We ran r²SCAN on cubic ordered Sr₀.₇₅Ca₀.₂₅S (space group Pm-3m) and found that its hole mass (harmonic mean over directions) is 0.553 m_e and its highest zone-centre vibration of the computed cell is 235.7 cm⁻¹.
We ran r²SCAN+SOC on monoclinic RbNa₂SbSeS₃ (space group Cm) (fixed CsNa₂SbSeS₃ cell) and found that its theoretical smallest direct gap is 2.449 eV.
When tetragonal Mn₂AlPb (space group I4mm) is calculated with r²SCAN, the volume is 15.9 Å³/atom.
We ran r²SCAN on rhombohedral Sc₄Ga₃N₇ (space group R3m) (remark: without LO-TO splitting) and found that its highest zone-center phonon frequency is 694 cm-1.
When tetragonal TiAu₂Zn (space group P4/mmm) is calculated with PBEsol+DMFT, the theoretical band gap is 0.00 eV.
We ran mBJ on monoclinic LuAgS₂ (space group C2) and found that its mean electron effective mass is 0.54 m_e.
We ran GGA-PBEsol on BaRuF6 (space group R-3m) (remark: without LO-TO splitting) and found that its highest zone-center phonon frequency is 603 cm-1.
When tetragonal Cs₂Li₂OIBr (space group I4mm) is calculated with HSE, the mean electron effective mass is 0.38 m_e.
We ran PET-OMAD-S (machine-learned potential) on Ga3Al5As4P4 (space group R3m) and found that its bulk modulus is 74 GPa.
When orthorhombic CoAg₅ (space group Cmmm) is calculated with r²SCAN (remark: not the ground state), the net magnetic moment is 0.33 μB/atom.
We ran PET-OMat-S (machine-learned potential) on rhombohedral ScTaC₂ (space group R-3m) and found that its formation energy is -0.74 eV/atom.
We ran evGW0@PBEsol on orthorhombic CuNCO (space group Cmcm) and found that its theoretical band gap is 3.47 eV.
We ran r²SCAN on tetragonal Co₂NbSi₂ (space group I4/mmm) (ε_biax = +2.4% in the (100) plane, all other strains zero) (remark: without LO-TO splitting) and found that its highest zone-center phonon frequency is 507 cm-1.
We ran r²SCAN+rVV10 on tetragonal WAuNi₂ (space group I-4m2) and found that its volume is 13.2 Å³/atom.
We ran PET-OMat-S+D3(BJ) (machine-learned potential) on tetragonal Ba₂SeH₂ (space group I4/mmm) ((100)-plane biaxial strain: -0.5%) and found that its volume is 23.7 Å³/atom.
When tetragonal GeO₂ (germania) (space group I-42d) is calculated with r²SCAN (remark: doubtful: two programs disagree under PBEsol), the lattice constant a is 5.054 Å.
We ran N12 on orthorhombic Al₂Co₃RhNi₂ (space group Fmmm) and found that its formation energy is -0.31 eV/atom.
We ran HSE on rhombohedral Pb₃Ta₂O₈ (space group R-3m) (fixed Ba₃Ta₂O₈ cell) and found that its lowest optical phonon at the zone centre (negative if imaginary) is -51.11 cm⁻¹.
When zinc-blende InSb (space group F-43m) (+1.5% biaxial strain in the (111) plane) is calculated with r²SCAN, the lowest optical phonon at the zone centre (negative if imaginary) is 167.9 cm⁻¹, the mean lattice thermal conductivity at 300 K is 14.84 W/(m K), the lattice thermal conductivity across the c axis at 300 K is 14.63 W/(m K), the lattice thermal conductivity along the c axis at 300 K is 15.25 W/(m K) and the mean lattice thermal conductivity at 300 K with a single isotope of each element is 14.93 W/(m K). In the lab, unstrained InSb (F-43m) shows a thermal conductivity of 16 W/(m K) (300 K, lattice part) and a thermal conductivity of 0.17 W/(cm K) (273 K).
We ran r²SCAN on cubic ZrFeRhGa (space group F-43m) (at p = 12 GPa) and found that its lowest optical phonon at the zone centre (negative if imaginary) is 213.2 cm⁻¹.
We ran HSE on rock salt cadmium(II) oxide (-2.4% uniaxial deformation along [001], cell otherwise fixed) and found that its lowest optical phonon at the zone centre (negative if imaginary) is 245.1 cm⁻¹.
We ran GGA-PBEsol on Ga4Te3Se3 (space group P1) (at 8 GPa) (remark: without LO-TO splitting) and found that its highest zone-center phonon frequency is 288 cm-1.
We ran GGA-PBEsol on tetragonal SrNiGe₃ (space group I4mm) and found that its bulk modulus is 85 GPa.
We ran rev-vdW-DF2 on rhombohedral ordered InAs₀.₇₅Sb₀.₂₅ (space group R3m) (remark: without LO-TO splitting) and found that its highest zone-center phonon frequency is 205 cm-1.
When trigonal Ga₃SbN₃As (space group P3m1) is calculated with MACE-MPA-0 (machine-learned potential) (remark: without LO-TO splitting), the highest zone-center phonon frequency is 619 cm-1.
When triclinic TlInH₂S₂ (space group P-1) is calculated with r²SCAN+D3(BJ), the hole mass (harmonic mean over directions) is 2.080 m_e, the shear modulus (Hill average) is 7.07 GPa, the Young's modulus (Hill average) is 17.85 GPa, the highest zone-centre vibration of the computed cell is 4346 cm⁻¹, the energy of mixing from InHS and TlHS in the P-1 structure is -25.79 meV/atom and the Poisson's ratio (Hill average) is 0.262.
We ran GGA-PBEsol on RbMgH2F (space group P4/mmm) (+1.5% uniaxial strain along [110]) and found that its volume is 13.6 Å³/atom.
We ran AM05 on wulfenite (lead(II) molybdate) (at p = 12 GPa) and found that its volume is 13.0 Å³/atom. Experiment gives PbMoO4 (I41/a) at ambient pressure a volume of 14.88 Å³/atom (diffraction).
We ran r²SCAN on hexagonal MoRuP (space group P-62m) and found that its density is 9.335 g/cm³, its mean distance to the nearest neighbour is 2.344 Å, its lattice constant a is 6.028 Å, its lattice constant c is 3.866 Å and its mean distance from the Mo site to its 15 nearest neighbours is 2.860 Å.
We ran vdW-DF on cubic Y₂Pt₆B (space group Fm-3m) and found that its density of states within about 0.2 eV of the Fermi level is 0.634 states/eV per atom.
When cubic BeO (beryllia) (space group F-43m) ((001)-plane biaxial strain: -1.5%) is calculated with GGA-PBEsol (remark: without LO-TO splitting), the highest zone-center phonon frequency is 741 cm-1. In the lab, unstrained BeO (bromellite, P63mc) shows a highest zone-centre phonon of 1097 cm⁻¹ (Raman).
When Sn2Cd4SeTe5 (space group P3m1) is calculated with r²SCAN (remark: doubtful), the density of states within about 0.4 eV of the Fermi level is 0.205 states/eV per atom.